Computed values

hcp Ni; HSE12; theoretical E$_{gap}$: 0.0 eV; vs experiment: Ni (phase not stated): band gap 0 eV (a metal, no gap)
ScCaSe$_{2}$ (P4/mmm); DFT-r2SCAN; theoretical E$_{gap}$: 0.0 eV
ordered Rb$_{2}$S$_{0.5}$Se$_{0.5}$ (P4/mmm); DFT-HSE06; theoretical E$_{gap}$: 2.8 eV
Tl$_{4}$CdP$_{4}$S (R3m), at 1.5 GPa; DFT-HSE06; theoretical E$_{gap}$: 0.0 eV
B$_{3}$P$_{2}$Sb (Imm2), +3.6% uniaxial strain along [100], other dimensions held; DFT-HSE06; theoretical E$_{gap}$: 1.2 eV
TiMoAu (P4/nmm); HISS+SOC; theoretical E$_{gap}$: 0.0 eV
SrAl2Te2Se2 (Pnc2); LC-ωPBE; theoretical E$_{gap}$: 7.3 eV
Mg6CdO7 (Immm), on the lattice of Mg6ZnO7; DFT-HSE06; theoretical E$_{gap}$: 4.5 eV
Li$_{3}$N (Pm-3m), -2% uniaxial strain along [001]; vdW-DF-cx; theoretical E$_{gap}$: 0.8 eV; vs experiment: unstrained Li3N (hexagonal alpha-Li3N, P6/mmm): band gap 2.18 eV (single crystal, optical measurement)
Sn$_{2}$ZrS$_{4}$Se$_{2}$ (Cm), -0.75% biaxial strain in the (010) plane; HSE06+D3(BJ); theoretical E$_{gap}$: 1.1 eV
TiCuGe (P4/nmm), on the lattice of ZrCuGe; DFT-HSE06; theoretical E$_{gap}$: 0.0 eV
Pt$_{4}$Ti$_{3}$ (I4/mmm), on the lattice of Ti3Cu4; DFT-HSE06; theoretical E$_{gap}$: 0.0 eV
Ag$_{4}$Mg$_{2}$Sr (I4/mmm); HSE12s; theoretical E$_{gap}$: 0.0 eV
ZnGeN$_{2}$ (R3m); SCAN0; theoretical E$_{gap}$: 1.4 eV; vs experiment: ZnGeN2 (Pna21): band gap 3.2 eV (powder, diffuse reflectance at room temperature)
hexagonal BaBr2 (P-62m), -3% uniaxial strain along [1-100]; TM; theoretical E$_{gap}$: 3.9 eV
ordered GaP$_{0.2}$As$_{0.2}$Sb$_{0.6}$ (R3m); SCAN+rVV10; theoretical E$_{gap}$: 0.0 eV
PdNiV$_{8}$ (Cmmm); DFT-HSE06; theoretical E$_{gap}$: 0.0 eV
Cd2Zn4TeSSe4 (P1); DFT-r2SCAN; theoretical E$_{gap}$: 1.4 eV
GaZnSc$_{2}$ (P4/mmm); DFT-HSE06; theoretical E$_{gap}$: 0.0 eV
Pd$_{4}$Ru$_{2}$Sc$_{3}$Zr$_{3}$ (I4/mmm), -0.8% biaxial strain in the (110) plane; DFT-HSE06; theoretical E$_{gap}$: 0.0 eV
ordered ZrSe$_{1.5}$Te$_{0.5}$ (P3m1), on the lattice of Pt2Se3Te; HSE06+D3(BJ); theoretical E$_{gap}$: 0.0 eV
Ag$_{4}$S$_{3}$O$_{3}$ (P1), -2% biaxial strain in the (100) plane; evGW0@r2SCAN (remark: doubtful); theoretical E$_{gap}$: 0.6 eV
Co$_{2}$Nb (Immm); DFT (LDA); theoretical E$_{gap}$: 0.0 eV; vs experiment: Co2Nb (MgCu2 type, Fd-3m): band gap 0 eV (a metal, no gap)
Ag4CuAl5 (P-6m2); DFT-HSE06; theoretical E$_{gap}$: 0.0 eV
ZnNiCoMn (F-43m); DFT-PBEsol; theoretical E$_{gap}$: 0.0 eV
GaAlN2 (P4/nmm); TASK; theoretical E$_{gap}$: 3.5 eV
Ga$_{2}$CoNb (P4/mmm); HSE12s; theoretical E$_{gap}$: 0.0 eV
MgHg$_{2}$SeTe$_{2}$ (Cm); r2SCAN+rVV10; theoretical E$_{gap}$: 0.4 eV
CaSiN$_{2}$ (Cmce); LAK; theoretical E$_{gap}$: 2.8 eV; vs experiment: CaSiN2 (orthorhombic, Pbca): optical gap 4.16 eV (powder, diffuse reflection spectrum)
CuWNi$_{2}$ (P4/mmm); HSE03; theoretical E$_{gap}$: 0.0 eV
Mg$_{6}$Ca$_{2}$SrSb$_{6}$ (P-31m); GLLB-SC; theoretical E$_{gap}$: 2.0 eV
Fr$_{2}$SeS$_{2}$ (Cmc2$_{1}$); rMS-RPBEl; theoretical E$_{gap}$: 1.7 eV